Calculated properties

With rSCAN, we obtain for neutral H in an interstitial position in orthorhombic GeSi₂N₄ (space group Imma) (28-atom cell) a calculated largest eigenvalue gap in the neighborhood of the Fermi level of 2.343 eV and a calculated energy of the lowest unoccupied state relative to the highest occupied state of 0.000 eV. With HSE06@PBE, we obtain for gamma-Si3N4 (space group Fd-3m) a calculated largest eigenvalue gap in the neighborhood of the Fermi level of 4.657 eV and a calculated energy of the lowest unoccupied state relative to the highest occupied state of 4.657 eV. As measured, it has a band gap of 5.05 eV (γ, spinel, direct). Calculations on a neutral Ge-on-Si antisite (site 1 of 2) in GeSi3O8 (space group Cmmm) (48-atom cell) with hybrid DFT (HSE06) yield a calculated largest eigenvalue gap in the neighborhood of the Fermi level of 5.504 eV and a calculated energy of the lowest unoccupied state relative to the highest occupied state of 5.504 eV. With r2SCAN+D3(BJ), we obtain for a substitutional Ga impurity at the Zn site (site 2 of 2) in rhombohedral ordered Cd₀.₄Hg₀.₂Zn₀.₄S (space group R3m) (1 in 8) a calculated largest eigenvalue gap in the neighborhood of the Fermi level of 0.747 eV and a calculated energy of the lowest unoccupied state relative to the highest occupied state of 0.000 eV. With DFT (PBE), we obtain for Ge substituting for Ga in BaLaGaO4 (space group P212121) (1 in 4) a calculated largest eigenvalue gap in the neighborhood of the Fermi level of 2.095 eV and a calculated energy of the lowest unoccupied state relative to the highest occupied state of 0.295 eV. With revPBE, we obtain for a 2D slab of Hf₃S₄Se₂ a calculated largest eigenvalue gap in the neighborhood of the Fermi level of 0.813 eV and a calculated energy of the lowest unoccupied state relative to the highest occupied state of 0.813 eV. With HSE03, we obtain for a neutral O vacancy (next to 3 In and 1 Mg) in cubic ordered Mg₀.₅Cd₀.₅In₂O₄ (space group F4̄3m) (28-atom cell) a calculated largest eigenvalue gap in the neighborhood of the Fermi level of 1.125 eV and a calculated energy of the lowest unoccupied state relative to the highest occupied state of 1.125 eV. Calculations on rhombohedral ordered Sn₀.₅Ge₀.₅S₀.₅Te₀.₅ (space group R3m) with HSE06@PBE yield a calculated largest eigenvalue gap in the neighborhood of the Fermi level of 0.576 eV and a calculated energy of the lowest unoccupied state relative to the highest occupied state of 0.576 eV. Calculations on a neutral Sn vacancy (3-fold site) in trigonal Sn₂GeSTe₂ (space group P3m1) (24-atom cell) with revPBE yield a calculated largest eigenvalue gap in the neighborhood of the Fermi level of 0.473 eV and a calculated energy of the lowest unoccupied state relative to the highest occupied state of 0.000 eV. With HSE06@PBE, we obtain for a neutral O vacancy (next to 2 Al) in monoclinic ordered In₀.₅GaAl₀.₅O₃ (space group Cm) (30-atom cell) a calculated largest eigenvalue gap in the neighborhood of the Fermi level of 3.019 eV and a calculated energy of the lowest unoccupied state relative to the highest occupied state of 3.019 eV. With PBE+D3(BJ), we obtain for WMo3S2Se6 (space group Cm) a calculated largest eigenvalue gap in the neighborhood of the Fermi level of 0.733 eV and a calculated energy of the lowest unoccupied state relative to the highest occupied state of 0.733 eV. With DFT (r2SCAN), we obtain for a substitutional Cl impurity at the S site (site 2 of 4) in hexagonal ordered W₀.₇₅Mo₀.₂₅S₂ (space group P6̄m2) (1 in 24) (remark: doubtful) a calculated largest eigenvalue gap in the neighborhood of the Fermi level of 0.651 eV. Experiment gives W0.75Mo0.25S2 (alloy, P63/mmc) an optical gap of 1.9 eV (1 layer, reflectance contrast at room temperature). With HSE06@PBE, we obtain for tetragonal ordered Cs₀.₅Li₀.₅Br (space group P4/nmm) a calculated largest eigenvalue gap in the neighborhood of the Fermi level of 5.180 eV and a calculated energy of the lowest unoccupied state relative to the highest occupied state of 5.180 eV. With hybrid DFT (HSE06), we obtain for a substitutional Pb impurity at the Sc site in rhombohedral scandium oxide Sc₂O₃ (space group R3̄c) (6.25% Pb) a calculated largest eigenvalue gap in the neighborhood of the Fermi level of 2.562 eV, a calculated energy of the lowest unoccupied state relative to the highest occupied state of 1.121 eV, a net spin magnetic moment per cell of 1 μB and a largest local magnetic moment (spin contribution) of 0.158 μB. As measured, undoped Sc2O3 (Ia-3) has a band gap of 6.0 eV (approximate). With r2SCAN+D3(BJ), we obtain for a substitutional In impurity at the Mo site in 2H-MoSe₂ (space group P6₃/mmc) (12.5% In) a calculated largest eigenvalue gap in the neighborhood of the Fermi level of 0.555 eV and a calculated energy of the lowest unoccupied state relative to the highest occupied state of 0.000 eV. When undoped MoSe2 (2H, P63/mmc) is measured, the band gap is 1.1 eV (indirect). Calculations on a substitutional P impurity at the O site (next to 4 Mg and 2 Zn) in monoclinic magnesium zinc oxide Mg₅ZnO₆ (space group C2/m) (1 in 12) with mBJ yield a calculated largest eigenvalue gap in the neighborhood of the Fermi level of 3.349 eV and a calculated energy of the lowest unoccupied state relative to the highest occupied state of 0.000 eV. With DFT (r2SCAN), we obtain for a substitutional F impurity at the O site (next to 1 Hf and 2 Sn) in orthorhombic hafnium tin oxide HfSnO₄ (space group Cmmm) (1 in 16) a calculated largest eigenvalue gap in the neighborhood of the Fermi level of 2.671 eV and a calculated energy of the lowest unoccupied state relative to the highest occupied state of 0.000 eV. Calculations on a neutral Mg vacancy in tetragonal ordered Mg₀.₅Zn₀.₅O (space group P4̄m2) (32-atom cell) with r2SCANh yield a calculated largest eigenvalue gap in the neighborhood of the Fermi level of 2.697 eV, a calculated energy of the lowest unoccupied state relative to the highest occupied state of 0.000 eV, a net spin magnetic moment per cell of 2 μB and a largest local magnetic moment (spin contribution) of 0.321 μB. As measured, Mg0.5Zn0.5O (alloy) has a band gap of 4.5 eV (film, metastable solid solution). Calculations on neutral Ge on the Si site in monoclinic GeSiN₂O (space group Cm) (30-atom cell) with DFT (PBEsol) yield a calculated largest eigenvalue gap in the neighborhood of the Fermi level of 3.576 eV and a calculated energy of the lowest unoccupied state relative to the highest occupied state of 3.576 eV. Calculations on trigonal yttrium scandium indium nitride YScInN₃ (space group P3m1) with DFT (PBEsol) yield a calculated largest eigenvalue gap in the neighborhood of the Fermi level of 1.088 eV and a calculated energy of the lowest unoccupied state relative to the highest occupied state of 1.088 eV. With DFT-LDA, we obtain for InAlN2 (space group I-42d) a calculated largest eigenvalue gap in the neighborhood of the Fermi level of 1.404 eV and a calculated energy of the lowest unoccupied state relative to the highest occupied state of 1.404 eV. In the lab, Al0.5In0.5N (alloy, wurtzite, P63mc) shows an optical gap of 2.56 eV (film, sputtered on sapphire, degenerate n-type 10^20-10^21 cm-3, Burstein-Moss shifted). With hybrid DFT (HSE06), we obtain for a neutral Te self-interstitial in tetragonal ordered Zn₀.₅Cd₀.₅Te (space group I4̄2d) (32-atom cell) a calculated largest eigenvalue gap in the neighborhood of the Fermi level of 1.801 eV and a calculated energy of the lowest unoccupied state relative to the highest occupied state of 1.801 eV. Calculations on orthorhombic ordered W₀.₂₅Mo₀.₇₅S₂ (space group Pmm2) with hybrid DFT (HSE06) yield a calculated largest eigenvalue gap in the neighborhood of the Fermi level of 1.347 eV and a calculated energy of the lowest unoccupied state relative to the highest occupied state of 1.347 eV. Calculations on a substitutional P impurity at the S site (site 2 of 4) in monoclinic ordered ZnS₀.₈Te₀.₂ (space group Cm) (1 in 12) with DFT (PBEsol) yield a calculated largest eigenvalue gap in the neighborhood of the Fermi level of 0.782 eV and a calculated energy of the lowest unoccupied state relative to the highest occupied state of 0.000 eV. With DFT (PBE), we obtain for a substitutional Sb impurity at the Si site (site 2 of 2) in tetragonal ordered Ge₀.₅Si₂.₅N₄ (space group I4̄) (1 in 10) (remark: doubtful: the moment doesn't fit the electron count, so bands are partly filled on this k-mesh) a calculated largest eigenvalue gap in the neighborhood of the Fermi level of 1.230 eV and a calculated energy of the lowest unoccupied state relative to the highest occupied state of 0.000 eV. With DFT (PBE), we obtain for orthorhombic CuSbS₂ (space group Pnma) a calculated largest eigenvalue gap in the neighborhood of the Fermi level of 0.659 eV and a calculated energy of the lowest unoccupied state relative to the highest occupied state of 0.659 eV. Experimentally, it has a band gap of 1.5 eV (approximate). With r2SCAN0, we obtain for orthorhombic potassium iodide KI (space group Immm) (under -2.25% of biaxial strain in the (110) plane) a calculated largest eigenvalue gap in the neighborhood of the Fermi level of 6.144 eV and a calculated energy of the lowest unoccupied state relative to the highest occupied state of 6.144 eV. Experimentally, unstrained KI (Fm-3m) has an optical gap of 5.8 eV (lowest absorption peak). Calculations on α-KHF₂ with mBJ yield a calculated largest eigenvalue gap in the neighborhood of the Fermi level of 11.61 eV and a calculated energy of the lowest unoccupied state relative to the highest occupied state of 11.61 eV. Calculations on a neutral Zn vacancy (site 3 of 3) in 6H-ZnS (36-atom cell) with B3LYP yield a calculated largest eigenvalue gap in the neighborhood of the Fermi level of 2.793 eV and a calculated energy of the lowest unoccupied state relative to the highest occupied state of 0.000 eV. In the lab, undoped ZnS (6H, P63mc) shows a band gap of 3.84 eV. Calculations on trigonal ordered Sn₀.₅Si₀.₅C (space group P3m1) with HSE06@PBE yield a calculated largest eigenvalue gap in the neighborhood of the Fermi level of 1.553 eV and a calculated energy of the lowest unoccupied state relative to the highest occupied state of 1.553 eV. With hybrid DFT (HSE06), we obtain for neutral Bi on the Fe site in rhombohedral BiFeO₃ (30-atom cell) a calculated largest eigenvalue gap in the neighborhood of the Fermi level of 2.079 eV, a calculated energy of the lowest unoccupied state relative to the highest occupied state of 2.079 eV, a net spin magnetic moment per cell of 5 μB and a largest local magnetic moment (spin contribution) of 4.131 μB. Calculations on a substitutional Pb impurity at the Cu site (site 1 of 4) in monoclinic silver copper oxide Ag₃Cu₅O₄ (space group Cm) (10% Pb) with PBE+U yield a calculated largest eigenvalue gap in the neighborhood of the Fermi level of 0.629 eV and a calculated energy of the lowest unoccupied state relative to the highest occupied state of 0.000 eV.